1. 211 MAX phase AlZr2C, (11-20) surface plane, t_film = 6.5 Å: DFT-LDA DOS within ~0.2 eV of EF 0.688 states/eV per atom
2. hexagonal CuCo [P-6m2], (11-20) surface plane, t_film = 6.2 Å: DFT (PBEsol) DOS within ~0.2 eV of EF 1.153 states/eV per atom, electron spin polarization in an energy window around EF -74.71 %, maximum local spin moment 1.903 μB
3. rhombohedral ZrTiNTe2 [R3m]: DFT-LDA DOS within ~0.2 eV of EF 0.400 states/eV per atom
4. orthorhombic NiZrSi2 [Pmn21], (010) surface plane, t_film = 5.7 Å: DFT-LDA DOS within ~0.2 eV of EF 0.580 states/eV per atom
5. orthorhombic CoSBr [Pmmn], isolated sheet, 1 ML: DFT (PBE) DOS within ~0.2 eV of EF 0.346 states/eV per atom
6. NiCu2 [Immm], (010) surface, 10.6 Å film: DFT (PBEsol) DOS within ~0.2 eV of EF 0.783 states/eV per atom
7. rhombohedral Al4ZnPd [R-3m], (11-20) surface plane, t_film = 8.3 Å: optB86b-vdW DOS within ~0.2 eV of EF 0.448 states/eV per atom
8. tetragonal iridium oxide [P42/mnm], (100) surface plane, t_film = 6.7 Å: DFT (PBE) DOS within ~0.2 eV of EF 0.778 states/eV per atom
9. orthorhombic Al2NiPt [Pmmm]: DFT (PBE) DOS within ~0.2 eV of EF 0.378 states/eV per atom, average Fermi velocity 7.439 10⁵ m/s
10. cubic ordered Ta0.25Nb0.75 [Fm-3m], (110) surface plane, t_film = 4.6 Å: DFT (PBE) DOS within ~0.2 eV of EF 1.350 states/eV per atom
11. Ti2ZrCN2 [I4mm], (110) surface, 6.5 Å film: r2SCAN meta-GGA (remark: doubtful) DOS within ~0.2 eV of EF 0.285 states/eV per atom
12. NbNiAl2 [I-4m2], (100) surface, 5.7 Å film: r2SCAN meta-GGA DOS within ~0.2 eV of EF 0.658 states/eV per atom
13. monoclinic CuNi3Pt2 [P2/m], (001) surface plane, t_film = 6.2 Å: DFT-LDA DOS within ~0.2 eV of EF 2.181 states/eV per atom
14. nickel: DFT-LDA DOS within ~0.2 eV of EF 1.652 states/eV per atom, average Fermi velocity 2.843 10⁵ m/s, electron spin polarization in an energy window around EF -78.62 %, maximum local spin moment 0.601 μB; vs experiment: ordered moment = 0.62 μB (for Ni, neutron scattering)
15. Z phase (CrNbN): r2SCAN meta-GGA DOS within ~0.2 eV of EF 0.364 states/eV per atom
16. orthorhombic TiWO4 [Cmmm], (010) surface plane, t_film = 10.3 Å: r2SCAN meta-GGA DOS within ~0.2 eV of EF 0.667 states/eV per atom
17. Au, (110) film, about 13 Å thick: r2SCAN meta-GGA DOS within ~0.2 eV of EF 0.276 states/eV per atom
18. zirconium diboride, thin film exposing the (11-20) face, about 9 Å thick, with titanium in place of the outermost zirconium: r2SCAN+rVV10 DOS within ~0.2 eV of EF 0.436 states/eV per atom
19. hexagonal Au3Sc [P63/mmc], (0001) surface plane, t_film = 12.0 Å: DFT-LDA (remark: doubtful) DOS within ~0.2 eV of EF 0.662 states/eV per atom
20. titanium nitride: DFT (PBEsol) DOS within ~0.2 eV of EF 0.401 states/eV per atom, average Fermi velocity 7.365 10⁵ m/s
21. ZnMg2, thin film exposing the (001) face, approximately 10 Å in thickness, {0001}-oriented in the parent hexagonal frame, cadmium in place of the outermost magnesium: DFT (PBE) (remark: doubtful) DOS within ~0.2 eV of EF 0.380 states/eV per atom
22. monoclinic ordered Hf0.5Ti0.5NbC2 [C2/m], (010) surface plane, t_film = 4.7 Å: DFT-LDA DOS within ~0.2 eV of EF 0.591 states/eV per atom
23. tetragonal Ba122, (100) surface plane, t_film = 7.8 Å: DFT (PBEsol) (remark: doubtful) DOS within ~0.2 eV of EF 1.031 states/eV per atom
24. trigonal PdMnTe2 [P-3m1], (11-20) surface plane, t_film = 8.3 Å: DFT (PBEsol) DOS within ~0.2 eV of EF 0.491 states/eV per atom, electron spin polarization in an energy window around EF 9.77 %, maximum local spin moment 3.539 μB